According to DFT-HSE06, Hf2SnAs3 (P-4m2) has a calculated band-gap energy of 0.00 eV.
According to PET-OMat-S (machine-learned potential), CaPtGa2Sn (Fmm2) has a cell volume per atom of 22.0 Å^3/atom.
According to PET-OMat-S (machine-learned potential), Sc4C2SbAs (P-6m2) (remark: without LO-TO splitting) has a highest Γ-point phonon frequency of 552 1/cm.
At the LDA+U level, YCuOSe (P4/nmm) shows a cell volume per atom of 15.5 Å^3/atom.
According to WC, Nb5VCN5 (P3m1) has a D(E) averaged from about 0.4 eV below to about 0.4 eV above EF of 0.324 states/eV per atom.
According to DFT-PBEsol, Mg5CdS2Se4 (P1) has a bulk elastic modulus of 51 GPa.
According to DFT-HSE06, In3AsS2 (C2/m) has a calculated band-gap energy of 0.00 eV.
According to r2SCAN+SOC, SrCaAg2 (Fm-3m) has a cell volume per atom of 27.4 Å^3/atom.
At the HISS level, Mg6Pd2Cu (P-3m1) shows a D(E) averaged from about 0.2 eV below to about 0.2 eV above EF of 0.300 states/eV per atom.
At the rev-vdW-DF2 level, Ag2ZnTiTe4 (I-4) (remark: doubtful: it includes the strain energy of another functional's geometry) shows an E_f of -0.26 eV atom⁻¹.
According to DFT-PBEsol, Fe3PdC (Pm-3m) (remark: without LO-TO splitting) has a highest Γ-point phonon frequency of 640 1/cm.
At the r2SCAN+D3(BJ) level, TiP2O6F2 (P-3m1) (-0.75% biaxial strain in the (0001) plane) shows a calculated minimum vertical band gap of 2.851 eV.
At the vdW-DF2 level, SrCaSn2Te3S (Pm) shows an E_f of -1.12 eV atom⁻¹.
According to r2SCAN+D3(BJ), CuZnCl3 (Cmc2_1) has a cell volume per atom of 21.3 Å^3/atom.
At the DD-r2SCANH level, RbLi2InBr6 (R-3) shows a calculated band-gap energy of 5.85 eV.
At the DFT-PBEsol level, Zr2CoGe (P21/m) shows a D(E) averaged from about 0.2 eV below to about 0.2 eV above EF of 0.928 states/eV per atom, a G_VRH of 57.64 GPa, a polycrystalline Young's modulus (Hill) of 152.7 GPa, a Poisson's ratio from the Hill-averaged bulk and shear moduli of 0.325, a vL (polycrystal) of 5.426 km/s and a transverse elastic wave velocity in the polycrystal of 2.765 km/s.
According to DFT-PBEsol, PtPd3Ge2Si2 (Amm2) (at the lattice parameters of PtNi3Ge2Si2) has a resistivity ρ at 300 K of 9.9 μΩ-cm.
According to DFT-PBEsol, RbKSb2F8 (C2) has an E_f of -2.53 eV atom⁻¹.
In experiments on AgGaSe2 (I-42d), the volume is 24.42 Å³/atom (diffraction). At the r2SCAN+D3(BJ)-ATM level, AgGaSe2 (silver selenogallate) (P-4m2) shows a cell volume per atom of 24.5 Å^3/atom.
According to DFT-HSE06, BaCaOSe (P6_3mc) (at the lattice parameters of BaCaOS) has a calculated minimum vertical band gap of 4.140 eV.
At the DFT-PBEsol level, GaBNAs (Pmc2_1) shows a D(E) averaged from about 0.2 eV below to about 0.2 eV above EF of 0.064 states/eV per atom, a G_VRH of 69.22 GPa, a polycrystalline Young's modulus (Hill) of 178.5 GPa, a Poisson's ratio from the Hill-averaged bulk and shear moduli of 0.289, a vL (polycrystal) of 6.476 km/s and a transverse elastic wave velocity in the polycrystal of 3.527 km/s.
According to optB86b-vdW, Ir3In (Pm-3m) (on the lattice of Pt3In) has a D(E) averaged from about 0.2 eV below to about 0.2 eV above EF of 1.134 states/eV per atom.
According to DFT-PBEsol, AuAlSe2 (P4_2/m) has an E_f of -0.49 eV atom⁻¹.
According to OFR2, WZr4TiN6 (P4mm) has a calculated band-gap energy of 0.00 eV.